[revPBE] β-AlGaO₃, (100) surface, 20.9 Å thin film: ionization energy = 6.84 eV
[HSE06@PBE] Ga₃PAs₂ in Imm2, orthorhombic, (100) surface, 7.9 Å thin film: ionization energy = 5.46 eV
[HSE06] LaBiI₆, neutral point defect V_Bi in a sheet, 32-atom simulation cell: ionization energy = 6.96 eV
[r2SCAN] Pb2TeSe, sheet: ionization energy = 4.50 eV
[HSE06] MgZnO₂ in P4/mmm, tetragonal, (110) surface, 17.0 Å thin film: ionization energy = 5.49 eV
[HSE06@PBE] ε-GaSe, isolated sheet, 1 ML: ionization energy = 6.29 eV; vs experiment: GaSe (P-6m2): ionisation energy = 5.4 eV (ultraviolet photoemission in ultrahigh vacuum)
[LDA] WMoS4 in Pmmn, sheet, 3 layers: ionization energy = 5.46 eV
[PBE] AlN in P-6m2, sheet, 3 layers: ionization energy = 5.04 eV; vs experiment: AlN (P63mc): ionisation energy = 9.5 eV (air-exposed epitaxial film, unchanged after sputter and anneal, synchrotron ARUPS)
[LDA] Cd₂ZnSSe₂ in I4̄m2, tetragonal, (100) surface, 4.2 Å thin film: ionization energy = 5.85 eV
[LDA] InGaZnO₄ in R3m, rhombohedral, (112̄0) surface, 8.4 Å thin film: ionization energy = 6.47 eV
[PBEsol] alpha-AlF₃ in R3̄c, rhombohedral, (101̄0) surface, 4.3 Å thin film: ionization energy = 9.95 eV
[PBE] AgAlSSe in Cc, (010) surface, 4.2 Å film: ionization energy = 6.21 eV
[PBEsol] Mg₄S₂SeTe in P3m1, trigonal, (112̄0) surface, 10.5 Å thin film: ionization energy = 5.60 eV
[HSE06@PBE] SnSiO₄ in P4̄2₁m, tetragonal, (100) surface, 6.7 Å thin film: ionization energy = 9.05 eV
[PBEsol+D3(BJ)] ZnSiN2 in P3m1, (11-20) surface, 6.1 Å film: ionization energy = 5.43 eV
[HSE06@PBE] HfO₂ in P4₂/nmc, tetragonal, (100) surface, 7.1 Å thin film: ionization energy = 6.96 eV
[PW91] Nb₃Br₈ in R3̄m, rhombohedral, isolated sheet, 2-layer slab: ionization energy = 4.36 eV
[revPBE] rock-salt CaTe in Fm3̄m, cubic, (110) surface, 20.0 Å thin film: ionization energy = 4.19 eV
[rev-vdW-DF2] orthorhombic MoO₃, isolated sheet, 2-layer slab: ionization energy = 8.67 eV; vs experiment: MoO3 (Pnma): ionisation energy = 9.5 eV
[r2SCAN] zinc-blende GaAs in F-43m, (110) surface, 6.0 Å film: ionization energy = 5.25 eV; vs experiment: ionisation energy = 5.47 eV (single crystal, (110) face, cleaved surface, photoelectric yield spectra)
[PBEsol] Cd₂ZnTe₃ in Imm2, orthorhombic, (100) surface, 6.7 Å thin film: ionization energy = 5.23 eV
[PBEsol] Cd₂AsCl in P3m1, trigonal, (112̄0) surface, 6.7 Å thin film: ionization energy = 5.31 eV
[LDA] MgZnBr₄ in C2/m, monoclinic, isolated sheet, 1 ML: ionization energy = 7.40 eV
[HSE03] Bi₃SbTe₆ in Cm, monoclinic, isolated sheet, 1 ML: ionization energy = 5.51 eV